DFT results

Bi4As2S3 in P-3m1 was studied in rVV10 (remark: without LO-TO splitting), where its ω_max(Γ) equals 227 cm-1.
Cs1 O8 W2 Y1 in P-3m1, no. 164 was studied in SG4, where its calculated E_g equals 4.63 eV.
Within r2SCAN+D3(BJ)+SOC, Bi1 Sb3 Se6 in Pm, no. 6 is found to have an enthalpy of formation of -0.28 eV/atom.
Al3 Zr2 in Fdd2, no. 43 was studied in PET-OMAD-S (machine-learned potential), where its V/N equals 18.3 Å3/atom.
Ag1 Cu1 Zn2 in Pmmn, no. 59 (in the unit cell of PdCuZn2) was studied in DFT (r2SCAN), where its electronic DOS in a window of about ±0.4 eV centered on the Fermi energy equals 0.248 states/eV per atom.
Ga1 In1 Sb2 in P-4m2, no. 115 was studied in PBE0, where its calculated E_g equals 0.90 eV. Experiment gives Ga0.5In0.5Sb (alloy, F-43m) a band gap of 0.34 eV.
Within hybrid DFT (HSE06), Au1 Hf4 Ir1 in P4/mmm, no. 123 (uniaxial strain ε = +2% along [001]) is found to have an electronic DOS in a window of about ±0.2 eV centered on the Fermi energy of 0.342 states/eV per atom, an E_strain of 2.219 meV atom⁻¹ and a uniaxial stress (+ tensile, − compressive) of 2.299 GPa.
Within PBEsol+U+SOC, cubic double perovskite Sr2MnWO6 is found to have a maximum site-projected spin moment of 4.555 μB and a maximum magnitude of the site-projected orbital moment of 0.010 μB. As measured, Sr2MnWO6 (P21/c) has an ordered moment of 4.54 μB (for Mn, 2.4 K, neutron powder diffraction).
Within rVV10, Cd2 Se3 Zn1 in Cc, no. 9 is found to have a calculated E_g of 0.44 eV. When Cd2 Se3 Zn1 (alloy, P63mc) is measured, the band gap is 1.99 eV (295 K, photoluminescence).
Within hybrid DFT (HSE06), Ag2 Cl6 Na1 Sc1 in R-3, no. 148 (uniaxial strain ε = +1% along [1-100]) is found to have a V/N of 24.7 Å3/atom.
Ge1 In2 S1 in I-42d, no. 122 was studied in DFT (r2SCAN), where its electron effective mass m* equals 0.03 m0.
Within DFT-PBEsol, Cs2 H5 Na3 in C2/m, no. 12 (remark: without LO-TO splitting) is found to have an ω_max(Γ) of 809 cm-1.
Ge1 La2 Pd2 in Immm, no. 71 was studied in OFR2, where its electronic DOS in a window of about ±0.2 eV centered on the Fermi energy equals 0.352 states/eV per atom.
Within HSE12, Cd1 S2 Se1 Zn2 in Cc, no. 9 is found to have a calculated E_g of 2.78 eV.
Co3 Si1 in P63/mmc, no. 194 (under uniaxial strain of +2.4% in the [0001] direction, other dimensions fixed) was studied in HISS, where its calculated E_g equals 0.00 eV. Experiment gives unstrained Co3 Si1 (phase not stated) a band gap of 0 eV (metallic, no gap).
Within MACE-MPA-0 (machine-learned potential), Ag1 O2 Sr1 in P4/mmm, no. 123 is found to have an enthalpy of formation of -1.60 eV/atom.